Computed values

At the DFT (PBEsol) level, α-ZrSi (Pnma) shows an average volume per atom of 17.3 A^3/atom. Experimentally, it has a volume of 17.41 Å³/atom (diffraction).
According to DFT (r2SCAN), Ba2AgHg3Ga6 (P-6m2) has an average volume per atom of 23.4 A^3/atom.
According to PET-MAD-S 1.6 (machine-learned potential), Ti$_{5}$MoSi$_{2}$ (P-4m2) has an average volume per atom of 15.1 A^3/atom.
At the DFT (PBEsol) level, RuRhCoAl$_{3}$ (P3m1) shows an average volume per atom of 12.5 A^3/atom.
According to r2SCAN+D3(BJ), Zr3O2Se3Te (Cm) has an average volume per atom of 24.3 A^3/atom.
At the DFT (PBEsol) level, Ag$_{3}$PSe$_{4}$ (I-42m) shows an average volume per atom of 24.3 A^3/atom.
According to HISS+SOC, BaSrNi$_{2}$O$_{6}$ (P-6m2) has an average volume per atom of 12.4 A^3/atom.
According to DFT (r2SCAN), Ti$_{10}$TaNbSb$_{4}$ (I-42m) has an average volume per atom of 17.8 A^3/atom.
At the DFT (PBEsol) level, Ta3Ir3RuAl (I4/mmm) shows an average volume per atom of 15.0 A^3/atom.
At the BEEF-vdW level, NbTa$_{7}$Mo (Imm2) shows an average volume per atom of 18.0 A^3/atom.
At the PET-OMAD-S (machine-learned potential) level, SnC2Si5 (P-42m) (remark: doubtful: it relaxed to a cell whose proportions differ from the given one's by over 8%) shows an average volume per atom of 15.6 A^3/atom.
At the DFT (r2SCAN) level, Ti$_{2}$V$_{2}$Mn (I4/mmm) shows an average volume per atom of 14.0 A^3/atom.
At the r2SCAN+SOC level, Y$_{3}$Sc$_{3}$AsS$_{5}$ (Cm) shows an average volume per atom of 20.0 A^3/atom.
According to DFT (PBEsol), ErMn$_{2}$Ge$_{2}$ (I4/mmm) has an average volume per atom of 16.1 A^3/atom.
According to r2SCAN+rVV10, InAl$_{2}$As$_{2}$Sb (Cm) has an average volume per atom of 26.4 A^3/atom.
At the GAM level, Ba$_{2}$Sr$_{4}$Te$_{5}$S (P-1) shows an average volume per atom of 40.1 A^3/atom.
According to DFT (PBEsol), InSnSb (R3m) has an average volume per atom of 28.7 A^3/atom.
According to PET-OMAD-S+D3(BJ) (machine-learned potential), In$_{3}$GaSe$_{4}$ (Cm) has an average volume per atom of 26.3 A^3/atom.
According to DFT (PBEsol), Hf3Pt2NiAl3 (P-62m) has an average volume per atom of 16.5 A^3/atom.
At the DFT (r2SCAN) level, Mo$_{5}$RhAl$_{2}$ (P-4m2) shows an average volume per atom of 15.0 A^3/atom.
According to DFT (r2SCAN), AgGe$_{2}$AsP$_{2}$ (Cc) has an average volume per atom of 21.8 A^3/atom.
According to DFT (PBEsol), Ti$_{3}$WRu$_{4}$ (R-3m) has an average volume per atom of 14.3 A^3/atom.
According to DFT (r2SCAN), TiPd7 (I4/mmm) has an average volume per atom of 14.9 A^3/atom.
At the SevenNet-l3i5 (machine-learned potential) level, TaMo (P4/nmm) shows an average volume per atom of 16.9 A^3/atom.
According to PET-OMAD-S (machine-learned potential), chalcopyrite copper gallium ditelluride has an average volume per atom of 26.9 A^3/atom.
At the hybrid DFT (HSE06) level, CsZnAs (C2/m) shows an average volume per atom of 33.9 A^3/atom.
At the DFT (PBEsol) level, Hf$_{5}$BN$_{4}$ (I4/m) shows an average volume per atom of 11.8 A^3/atom.
At the hybrid DFT (HSE06) level, Cs$_{2}$SrSe$_{2}$O$_{8}$ (R-3m) shows an average volume per atom of 18.3 A^3/atom.
At the DFT (PBEsol) level, ScZrNi$_{4}$Ga$_{2}$ (Amm2) shows an average volume per atom of 14.1 A^3/atom.
At the DFT (PBEsol) level, Mn$_{3}$Si$_{4}$ (I4/mmm) shows an average volume per atom of 10.8 A^3/atom.
At the SevenNet-l3i5 (machine-learned potential) level, RuCoSi2 (P21) shows an average volume per atom of 12.2 A^3/atom.
At the DFT (r2SCAN) level, Ta$_{3}$In (P4/mmm) shows an average volume per atom of 18.7 A^3/atom.